At the PBE0 level, Mg$_8$NiSc$_{15}$O$_{32}$ (#12) shows a density of 3.62 g/cm³ and an energy above competing phases of 50 meV/atom.
At the DFT (r2SCAN) level, wurtzite zinc sulfide (#186) shows a net magnetic moment of 0.00 μB/atom.
According to DFT (r2SCAN), Zr$_4$RuTe$_4$ (#87) (remark: the magnetic order is undecided) has a largest atomic moment of 1.26 μB, a magnetisation of 0.00 T and a size of the spin polarisation at Fermi level of 0.00 %.
According to DFT (PBEsol), ZrRuSi (#189) has a volume of 15.6 Å³/atom. Experiment gives it a volume of 15.78 Å³/atom (diffraction).
At the DFT (r2SCAN) level, FeCr$_8$Mo$_7$F$_{48}$ (#148) shows a shear modulus of 32 GPa and a Young's modulus of 71 GPa.
According to r²SCAN+rVV10, Rh3Te4 (C2/m) has a volume of 21.9 Å³/atom.
According to the study of a defect (r²SCAN+rVV10, against HSE06's band edges), a N interstitial defect in InGeSe$_3$ (#162) has a defect's formation energy in mid-gap, under the growth that favours it of 3.56 eV and an interstitial's formation energy in mid-gap, from its element of 2.53 eV.
At the r²SCAN+rVV10 level, titanium monosulfide (#187) shows a shear modulus of 110 GPa and a Young's modulus of 265 GPa.
At the r²SCAN+U, scaled to measurement level, Ca$_2$HfO$_4$ (#55) shows an energy of Mn²⁺'s emission from r2SCAN+U of 1.63 eV.
According to r²SCAN+U, NaCa$_9$Ti$_9$TaSi$_{10}$O$_{50}$ (#1) has a formation energy of -3.34 eV/atom.
At the r²SCAN+rVV10 level, the (0001) face of AgBi$_4$Te$_7$ (#164) shows a surface energy of 0.16 J/m2.
According to DFT (r2SCAN), the (201) face of indium tellurate (#136) has a surface energy of 1.38 J/m2.
At the r²SCAN+D4 level, a neutral Te vacancy defect in Ge$_5$Te$_6$ (#166) shows a change of the net moment by a vacancy of 0.00 μB.
At the hybrid DFT (HSE06) level, Ga$_2$SbP (#115) shows a computed least direct gap of 0.82 eV, a computed band gap with spin-orbit coupling of 0.63 eV, a density of 4.97 g/cm³ and an energy above competing phases of 78 meV/atom.
At the G0W0@r²SCAN level, SrMg$_2$N$_2$ (#164) (start: r²SCAN) shows a least direct gap by G0W0 from r2SCAN of 3.36 eV and an excess of the least direct gap over the band gap by G0W0 from r2SCAN of 0.00 eV.
At the DFT (r2SCAN) level, CuAu$_4$ (#166) shows a volume of 16.5 Å³/atom.
At the DFT (r2SCAN) level, Si$_{32}$C$_{32}$O (#8) (non-spin-polarized) shows a formation energy of -0.27 eV/atom.
According to hybrid DFT (HSE06), La$_{24}$Al$_7$MoO$_{48}$ (#8) (remark: the magnetic order is undecided) has a largest atomic moment of 1.15 μB and a magnetisation of 0.03 T.
At the hybrid DFT (HSE06) level, Ag$_4$Zn$_7$In$_4$SnTe$_{16}$ (#82) shows a computed band gap of 0.36 eV.
According to DFT (r2SCAN), PrPt2Si (Pnma) (remark: 4f moments left out) has a net magnetic moment of 0.00 μB/atom.
According to r²SCAN+U, BaSm$_2$CoO$_5$ (#71) (remark: 4f levels left out) has a computed least direct gap of 2.28 eV.
At the the study of doping limits (r²SCAN, against HSE06's band edges) level, anhydrite (CaSO4) (Cmcm) shows a n-type doping limit below the conduction-band bottom of 2.52 eV, a p-type doping limit above the valence-band top of 0.48 eV and a lower doping limit of 0.48 eV.
According to DFT (r2SCAN), the (112) face of Ni$_3$Sn$_4$ (#12) (non-spin-polarized) has a surface energy of 1.07 J/m2.
At the the study of a defect (r²SCAN, against HSE06's band edges) level, Au on Cu's site in Cu2HgGeSeS3 (Cm) shows a defect's formation energy in mid-gap, under the growth that favours it of 0.65 eV.
At the DFT (r2SCAN) level, Ti$_4$GeC$_3$ MAX phase shows a net magnetic moment of 0.00 μB/atom.
According to DFT (r2SCAN), bismuth oxytelluride (#139) has a volume of 20.4 Å³/atom.
According to HSEsol, Ag16InGa8Al7Se32 (I-4) has a formation energy of -0.64 eV/atom.
According to r²SCAN+rVV10, the (111) face of ErBiO$_3$ (#73) has a surface energy of 0.77 J/m2.
According to r²SCAN+rVV10, Rb$_4$AuS (#166) (remark: the magnetic order is undecided) has a net magnetic moment of 0.13 μB/atom.
According to hybrid DFT (HSE06), hexagonal molybdenum ditelluride has a computed band gap of 1.19 eV. Experimentally, it has a band gap of 1.0 eV (single crystal, resistivity versus temperature).
At the vdW-DF-cx level, Pb$_3$Bi$_2$Se$_6$ (#166) shows a net magnetic moment of 0.00 μB/atom.
At the DFT (r2SCAN) level, molybdenum(III) oxide (#167) shows a density of 7.62 g/cm³, an energy above competing phases of 27 meV/atom, a cohesive energy of 5.83 eV/atom and a states at Fermi level of 0.12 per eV per atom.